{"compound": "baryte (BaSO4)", "method": "BEEF-vdW", "mean atomic volume [A^3/atom]": 15.4, "experiment": "volume 14.45 Å³/atom (diffraction)"}
{"compound": "Cs3Sb2Br9", "space_group": "P-3m1", "method": "DFT (r2SCAN)", "mean atomic volume [A^3/atom]": 38.5, "experiment": "volume 37.80 Å³/atom (diffraction)"}
{"compound": "thiospinel Rh2CuS4", "method": "B3LYP", "lattice parameter along the a axis [Å]": 9.978, "experiment": "a = 9.72 Å (spinel)"}
{"compound": "CdCl2-type NiCl2", "method": "r2SCAN+D4", "remark": "in its own antiferromagnetic order", "total magnetic moment per atom [Bohr magnetons per atom]": 0.00}
{"compound": "perovskite ScGdO3", "method": "r2SCANh", "μ_spin(Gd) [μ_B]": 6.87}
{"compound": "kagome Fe3Sn2", "space_group": "R-3m", "method": "DFT (PBEsol)", "formation energy from the elements [eV per atom]": -0.01}
{"compound": "Li2O", "space_group": "Fm-3m", "method": "DFT (PBEsol)", "mean atomic volume [A^3/atom]": 8.0, "experiment": "volume 8.22 Å³/atom (diffraction)"}
{"compound": "ZnCr2Se4", "space_group": "Fd-3m", "method": "hybrid DFT (HSE06)", "total magnetic moment per atom [Bohr magnetons per atom]": 0.86, "experiment": "saturation moment per atom 0.8571 μB (spinel, 2 K, magnetisation)"}
{"compound": "delafossite GaCuO2", "space_group": "R-3m", "method": "revTPSS", "lattice parameter along the a axis [Å]": 2.977, "c-axis length [Å]": 17.267, "experiment": "a = 2.98, c = 17.1 Å (delafossite)"}
{"compound": "Tl6SeI4", "space_group": "P4/mnc", "method": "HSEsol", "formation energy from the elements [eV per atom]": -0.60, "experiment": "formation enthalpy -609.7 kJ/mol (298 K, EMF)"}
{"compound": "paraelectric SbSI", "method": "revPBE+D3", "formation energy from the elements [eV per atom]": -0.38, "experiment": "SbSI (phase not stated): formation enthalpy -25.4 kcal/mol (vapour pressure measurement)"}
{"compound": "witherite (BaCO3)", "space_group": "Pnma", "method": "revPBE+D3", "lattice parameter along the a axis [Å]": 6.449, "b lattice parameter [Å]": 5.368, "c-axis length [Å]": 8.965, "experiment": "a = 6.428, b = 5.313, c = 8.896 Å (diffraction, on the paper's own axes)"}
{"compound": "cubic NaClO3", "method": "revPBE", "computed bandgap energy [eV]": 5.65}
{"compound": "otavite (CdCO3)", "method": "vdW-DF-cx", "orientation-averaged shear modulus G [GPa]": 34.6, "orientation-averaged Young's modulus [GPa]": 93.1, "Poisson's ratio (polycrystalline average)": 0.347, "second-order elastic constant C11 [GPa]": 186, "second-order elastic constant C12 [GPa]": 97.2, "second-order elastic constant C13 [GPa]": 77.3}
{"compound": "β-HfB2O5", "method": "DFT (LDA)", "second-order elastic constant C33 [GPa]": 469, "second-order elastic constant C44 [GPa]": 159, "second-order elastic constant C66 [GPa]": 144}
{"compound": "monoclinic ZnAs2", "method": "hybrid DFT (HSE06)", "lattice parameter along the a axis [Å]": 9.313, "b lattice parameter [Å]": 7.721, "c-axis length [Å]": 8.041, "angle β between lattice vectors a and c [°]": 102.49, "experiment": "a = 9.287, b = 7.691, c = 8.01 Å (X-ray diffraction, on the paper's own axes)"}